Calculated properties

Crystal, Symmetry, System, Method, Remark, Result, measured
SrAuAg2, R3m, "(11-20) surface, 9.3 Å film", DFT (LDA), -, density of states N(E) averaged over approximately EF ± 0.2 eV 0.396 states/eV per atom, -
Pt-Pd-Bi compound Pt2Pd8Bi, #12, "(100) slab, 6.9 Å film", DFT-r2SCAN, -, surface energy γ 2.0 J/m², -
RbTeF6, -, "(11-20) thin film, about 8 Å thick (on the ordered crystal's own axes), with Cl for the outermost F", SOGGA, "doubtful: the average over energy may be far from the value at the Fermi level itself, and can even change the other way", density of states N(E) averaged over approximately EF ± 0.2 eV 0.679 states/eV per atom, -
BaCuBiSe3 (barium copper bismuth selenide), #11, -, DFT-HSE06, -, average volume per atom 28 Å3/atom, -
MgB7 (magnesium boride), #12, "Cl replacing B (Cl_B) (site 1 of 5), 1 in 56", RS-DDH, -, theoretical largest spacing between adjacent energy levels near the Fermi level 0.605 eV; theoretical HOMO-LUMO energy gap ΔEHL 0.605 eV, "undoped MgB7 (Imma): band gap 1.9 eV (single crystal, UV-vis spectroscopy)"
Ca5Ge3H, #69, "Bi replacing Ge (Bi_Ge) (9-fold site), 1 in 12", vdW-DF2, doubtful: it includes the strain energy of another functional's geometry, substitutional energy -0.2 eV, -
Ti2W2C3, C2/m, -, MACE-MPA-0 (machine-learned potential), -, average volume per atom 11 Å3/atom, -
HfV2MoO6 (hafnium vanadium molybdenum oxide), #146, -, DFT-r2SCAN, -, theoretical HOMO-LUMO energy gap ΔEHL 0.094 eV, -
Sc3Hf2ZrN6 (scandium hafnium zirconium nitride), #12, "(010) slab, 4.8 Å film", DFT-HSE06, doubtful: it includes the strain energy of another functional's geometry, surface energy γ 3.3 J/m², -
Co7Ni, Fm-3m, -, RPA@PBEsol, doubtful: it includes the strain energy of another functional's geometry, formation energy from the elements 0.0 eV atom⁻¹, -
V-Rh compound VRh8, #139, "(100) slab, 8.0 Å film", DFT-r2SCAN, -, work function 4.4 eV, -
CdI2 (cadmium iodide), #164, "two-dimensional crystal, 1 layer", DFT (LDA), -, ionization potential (IP) 6.5 eV, -